{"compound": "cubic SbTe", "space_group": "#225", "method": "LDA", "remark": "without LO-TO splitting", "ω_max(Γ) [cm^-1]": 124}
{"compound": "monoclinic AlGaB2N4", "space_group": "#8", "method": "PBEsol", "remark": "without LO-TO splitting", "ω_max(Γ) [cm^-1]": 1016}
{"compound": "cubic Pb4TeSe3", "space_group": "#221", "method": "PET-MAD-S 1.6 (machine-learned potential)", "remark": "without LO-TO splitting", "ω_max(Γ) [cm^-1]": 83}
{"compound": "monoclinic TiHfS4", "space_group": "#10", "method": "rev-vdW-DF2", "remark": "without LO-TO splitting", "ω_max(Γ) [cm^-1]": 346}
{"compound": "cubic TiGeO4", "space_group": "#216", "system": "under an applied pressure of 4.5 GPa", "method": "rigid-ion Morse (force field)", "remark": "without LO-TO splitting", "ω_max(Γ) [cm^-1]": 1110}
{"compound": "2H-silver gallate", "space_group": "#194", "method": "PBE", "remark": "without LO-TO splitting", "ω_max(Γ) [cm^-1]": 652, "measured": "AgGaO2 (3-layer polytype, R-3m): highest zone-centre phonon 674 cm⁻¹ (powder, Raman)"}
{"compound": "BaAlGeH", "space_group": "P3m1", "method": "PBEsol", "remark": "without LO-TO splitting", "ω_max(Γ) [cm^-1]": 1244, "measured": "highest zone-centre phonon 1250 cm⁻¹ (powder, infrared and inelastic neutron scattering)"}
{"compound": "hexagonal AlInGe", "space_group": "#194", "method": "PET-OMat-S (machine-learned potential)", "remark": "doubtful: it relaxed to a cell whose proportions differ from the given one's by over 8%; without LO-TO splitting", "ω_max(Γ) [cm^-1]": 314}
{"compound": "tetragonal GaInP2", "space_group": "#115", "system": "in the unit cell of InGaAs2", "method": "PBE+D3(BJ)", "remark": "without LO-TO splitting", "ω_max(Γ) [cm^-1]": 291, "measured": "unstrained GaInP2 (alloy, F-43m): highest zone-centre phonon 372 cm⁻¹ (infrared transmission)"}
{"compound": "aluminium nitride", "method": "SevenNet-l3i5 (machine-learned potential)", "remark": "without LO-TO splitting", "ω_max(Γ) [cm^-1]": 729, "measured": "AlN (F-43m): highest zone-centre phonon 646 cm⁻¹ (film, infrared spectroscopic ellipsometry)"}
{"compound": "cubic TiZrBa2O6", "space_group": "#225", "system": "[110] axis strained uniaxially by +0.5%", "method": "PET-OMat-S+D3(BJ) (machine-learned potential)", "remark": "without LO-TO splitting", "ω_max(Γ) [cm^-1]": 763}
{"compound": "tetragonal Si3C2Ge", "space_group": "#119", "method": "LDA", "remark": "without LO-TO splitting", "ω_max(Γ) [cm^-1]": 697}
{"compound": "HfV3O8", "space_group": "Pmmm", "method": "SevenNet-l3i5 (machine-learned potential)", "remark": "without LO-TO splitting", "ω_max(Γ) [cm^-1]": 816}
{"compound": "ZrSnS4", "system": "sheet, +1.5% uniaxial strain in its plane, at right angles to a shortest lattice vector", "method": "PET-MAD-S 1.6+D3(BJ) (machine-learned potential)", "remark": "without LO-TO splitting", "ω_max(Γ) [cm^-1]": 351}
{"compound": "orthorhombic B4NP2As", "space_group": "#38", "method": "PET-OMat-S (machine-learned potential)", "remark": "without LO-TO splitting", "ω_max(Γ) [cm^-1]": 906}
{"compound": "CuBr", "space_group": "Pa-3", "system": "at 2 GPa", "method": "PET-OMAD-S (machine-learned potential)", "remark": "without LO-TO splitting", "ω_max(Γ) [cm^-1]": 210, "measured": "CuBr (F-43m) at ambient pressure: highest zone-centre phonon 135 cm⁻¹ (77 K, inelastic neutron scattering)"}
{"compound": "indium(II) telluride", "system": "nanosheet", "method": "PBE", "remark": "without LO-TO splitting", "ω_max(Γ) [cm^-1]": 200}
{"compound": "orthorhombic Al3Co3TaTi", "space_group": "#25", "method": "MACE-MPA-0 (machine-learned potential)", "remark": "without LO-TO splitting", "ω_max(Γ) [cm^-1]": 389}
{"compound": "Au2S", "space_group": "Pn-3m", "system": "at 6 GPa", "method": "AM05", "remark": "without LO-TO splitting", "ω_max(Γ) [cm^-1]": 446}
{"compound": "4H-germanium", "system": "-3% equibiaxial strain in (0001)", "method": "PBEsol", "remark": "without LO-TO splitting", "ω_max(Γ) [cm^-1]": 302, "measured": "unstrained Ge (Fd-3m): highest zone-centre phonon 301 cm⁻¹ (Raman spectroscopy)"}
{"compound": "tetragonal Ga2NP", "space_group": "#115", "system": "[100] axis strained uniaxially by -2.4%", "method": "PBE", "remark": "without LO-TO splitting", "ω_max(Γ) [cm^-1]": 490}
{"compound": "tetragonal NbRuSr2O6", "space_group": "#123", "method": "SevenNet-0 (machine-learned potential)", "remark": "without LO-TO splitting", "ω_max(Γ) [cm^-1]": 645}
{"compound": "monoclinic PbSi5C5Sn", "space_group": "#6", "method": "SevenNet-l3i5 (machine-learned potential)", "remark": "without LO-TO splitting", "ω_max(Γ) [cm^-1]": 934}
{"compound": "trigonal Al2GaInO6", "space_group": "#164", "method": "PBEsol", "remark": "without LO-TO splitting", "ω_max(Γ) [cm^-1]": 746}